DFT results

ZrSnSe$_{4}$ (space group #164) / PBE+D3(BJ) / mean atomic volume: 24.9 Å^3/atom
MgSnH$_{3}$ (space group #63), pressure: 6 GPa / SevenNet-l3i5 (machine-learned potential) (remark: doubtful: it relaxed to a cell whose proportions differ from the given one's by over 8%) / mean atomic volume: 10.8 Å^3/atom
EuPtSn (space group #62) / PBE+U / mean atomic volume: 24.4 Å^3/atom
SnGe (space group #69) / MACE-MPA-0 (machine-learned potential) / mean atomic volume: 23.9 Å^3/atom
NbVO$_{5}$ (space group #62), (001) plane strained biaxially by +3.6% / PBEsol / mean atomic volume: 16.9 Å^3/atom
Al$_{2}$TeSe (space group #160) / LDA / mean atomic volume: 27.0 Å^3/atom
Cd2STe (space group R3m), +2% uniaxial strain along [1-100] / PBEsol / mean atomic volume: 29.4 Å^3/atom
RuPt (space group #187), (11-20) plane strained biaxially by +3% / PET-OMat-S (machine-learned potential) / mean atomic volume: 15.2 Å^3/atom
Li$_{2}$TaNbS$_{6}$ (space group #146), (0001) plane strained biaxially by +2% / PET-MAD-S 1.6 (machine-learned potential) / mean atomic volume: 19.7 Å^3/atom
ZnCd$_{2}$S$_{2}$Se (space group #156) / PBEsol / mean atomic volume: 23.8 Å^3/atom
Cr$_{2}$FeCoO$_{6}$ (space group #146), (11-20) plane strained biaxially by +0.5% / PBEsol / mean atomic volume: 9.4 Å^3/atom
rock-salt ScSb (space group Fm-3m) / revPBE / mean atomic volume: 26.0 Å^3/atom [expt.: volume 25.05 Å³/atom (diffraction)]
TaMo3Te8 (space group P-6m2) / rev-vdW-DF2 / mean atomic volume: 25.7 Å^3/atom
Pb$_{6}$S$_{3}$Se$_{2}$Te (space group #123), pressure: 1 GPa / PET-OMAD-S (machine-learned potential) / mean atomic volume: 27.6 Å^3/atom
BiAlO$_{3}$ (space group #160) / PBE+D3(BJ) / mean atomic volume: 11.2 Å^3/atom
Sn$_{2}$CSi (space group #156) / PBE / mean atomic volume: 20.6 Å^3/atom